First-principles data

SrPt2 intermetallic in Fd-3m, No. 227, neutral Sr vacancy (V_{Sr}), Pt-rich limit, 24-atom supercell / SCAN (remark: doubtful: it includes the strain energy of another functional's geometry) / formation energy -0.45 eV
Cu3Sn4O12 in Im-3, Ge substituting for Sn, 25% Ge / DFT (r2SCAN) / density of states within about 0.4 eV of the Fermi level 0.229 states/eV per atom / spin polarisation near the Fermi level 88.39 % / net spin moment of the cell 1 μB / largest spin moment on one atom 0.227 μB
Ga5AlP6 (gallium aluminum phosphide) in C222, No. 21, Si atom occupying a P lattice site (Si_{P}) (next to 4 Ga), 1-in-12 replacement / DFT (r2SCAN) / substitution energy 2.04 eV
NiCuZn2 in P4/mmm, (110) surface, 5.8 Å film / DFT (PBE) / surface energy 1.36 J/m²
MgZn2-type W2Ni3Si, (10-10) face, 8.2 Å thick film / DFT (PBE) / work function 4.73 eV
B1 ZnO, Cu atom occupying a Zn lattice site (Cu_{Zn}), 1-in-16 replacement / DFT (PBEsol) / net spin moment of the cell 0.999 μB / largest spin moment on one atom 0.558 μB
NiP2O6 in P-31m / PBE+U (remark: not the ground state) / largest spin moment on one atom 1.785 μB
α-Ti in P6_3/mmc, No. 194, (0001) face, 16.2 Å thick film / LDA (VWN) / density of states within about 0.2 eV of the Fermi level 1.460 states/eV per atom
PtAu4 in R-3m, Pb substituting for Pt, 1 in 7 / DFT (PBEsol) (remark: doubtful) / substitution energy 0.26 eV
Ga3Sn intermetallic in Cm, No. 8, (010) face, 5.2 Å thick film / DFT (PBE) / mean distance to the nearest neighbour 2.607 Å / distance between the film's outermost nuclei 2.854 Å / shortest distance between two atoms 2.553 Å
Nb2AlC MAX phase in P6_3/mmc, No. 194, (11-20) face, 7.7 Å thick film / DFT (PBEsol) / density of states within about 0.2 eV of the Fermi level 0.636 states/eV per atom
Ge4SSeTe2 in Cm, (010) surface, 4.0 Å film / DFT (PBEsol) / electron affinity 4.04 eV
wurtzite CdTe in P63mc, (10-10) surface, 4.0 Å film / DFT (PBE) / surface energy 0.16 J/m²
Ta2NbC3 (tantalum niobium carbide) in P-62m, No. 189, (10-11) face, 10.0 Å thick film / DFT (r2SCAN) (remark: doubtful: it includes the strain energy of another functional's geometry) / surface energy 2.17 J/m²
NbMn intermetallic in Cmmm, No. 65 / DFT (PBE) / density of states within about 0.2 eV of the Fermi level 1.140 states/eV per atom / mean Fermi velocity 3.831 10⁵ m/s / spin polarisation near the Fermi level 38.48 % / largest spin moment on one atom 0.876 μB
YLuSi2O7 in C2, No. 5 / DFT (PBEsol) / bulk modulus 148 GPa
WTi4C5 (tungsten titanium carbide) in R-3m, No. 166, Nb atom occupying a Ti lattice site (Nb_{Ti}) (site 2 of 2), 25% Nb substitution / DFT (r2SCAN) / density of states within about 0.4 eV of the Fermi level 0.290 states/eV per atom
ordered Si0.5Ge0.25Sn0.25 in P3m1, No. 156, (11-20) face, d_slab = 4.1 Å, hydrogen termination / DFT (PBE) / ionization energy 5.45 eV
β-Si3N4 in P6_3/m, No. 176, neutral interstitial Si (Si_{i}), Si-rich limit, 28-atom supercell / DFT (PBE) (remark: doubtful: it includes the strain energy of another functional's geometry) / formation energy 6.43 eV
Ru3Pt intermetallic in Imm2, No. 44 / DFT (PBEsol) / mean distance from Pt to its 12 nearest neighbours 2.692 Å
Mg2Be4P3N in Cm, No. 8 / vdW-DF-cx / calculated band gap 0.57 eV
cubic Ag2O in Pn-3m, (111) surface, 10.9 Å film / DFT (PBEsol) / ionization energy 5.03 eV
Mg5ZnO6 (magnesium zinc oxide) in C2/m, No. 12, neutral Mg vacancy (V_{Mg}) (site 1 of 3), 24-site supercell, all Δμ = 0 relative to the elemental phases / MACE-MPA-0 (machine-learned potential) / formation energy 7.14 eV
LiPd intermetallic, (11-20) slab, ~10 Å thick, outermost Li replaced by Zn / DFT (PBEsol) / work function 4.45 eV
VO2(B) in C2/m, No. 12, (001) face, 6.2 Å thick film / MACE-MPA-0 (machine-learned potential) / surface energy 0.57 J/m²
CuPt-ordered In2AsSb in R3m, Si substituting for Sb, 1 in 7 / PET-OMat-S (machine-learned potential) / substitution energy 0.94 eV
Pb5Ge3Se8, sheet / vdW-DF-cx (remark: doubtful) / electron affinity 2.99 eV
Cs2Na2TeS in P4mm, No. 99, Sb atom occupying a S lattice site (Sb_{S}), 1-in-4 replacement / DFT (PBE) / net spin moment of the cell 1 μB / largest spin moment on one atom 0.247 μB
ordered MoSe1.25S0.75 in Cm, No. 8, ultrathin sheet, 1 ML / rev-vdW-DF2 (remark: doubtful) / electron affinity 4.06 eV
SrZrAg2Ga2 intermetallic in Imm2, No. 44, (100) face, 4.3 Å thick film / DFT (PBE) / density of states within about 0.2 eV of the Fermi level 0.968 states/eV per atom
Ga3As2Sb in C2, No. 5, (100) face, 18.5 Å thick film / DFT (PBEsol) / surface energy 0.60 J/m²
RbScO2 (rubidium scandium oxide) in P6_3/mmc, No. 194 / DFT (PBE) / volume 15.0 Å³ per atom; vs measured: volume 14.63 Å³/atom (diffraction)